Computed values

## MoNiAg2Al6 (Amm2), uniaxially strained by -2% along [100]
PET-MAD-S 1.6 (machine-learned potential) results
volume: 14.9 Å³ per atom

## Sr2Fe4GeP3 (Amm2)
r2SCAN results
volume: 16.6 Å³ per atom

## Sc3CoIn (P6_3/mmc), uniaxially strained by -0.8% along [1-100]
PBEsol results
volume: 20.2 Å³ per atom

## Sr2CuO2Cl2 (I4/mmm), +1% uniaxial strain along [110]
r2SCAN results
volume: 17.8 Å³ per atom
expt.: unstrained Sr2CuO2Cl2 (I4/mmm): volume = 17.63 Å³/atom (diffraction)

## MgCd4S3Se2 (R3m)
MACE-MPA-0 (machine-learned potential) results
volume: 27.1 Å³ per atom

## MoCrIr6 (P4/mmm), uniaxially strained by -1.5% along [100]
PET-OMat-S (machine-learned potential) results
volume: 14.2 Å³ per atom

## Ca8Co (Fm-3m), -1.5% uniaxial strain along [110]
PET-OMAD-S (machine-learned potential) results
volume: 36.2 Å³ per atom

## Ag5CuO2Te (P4/mmm)
MACE-MPA-0 (machine-learned potential) results
volume: 20.5 Å³ per atom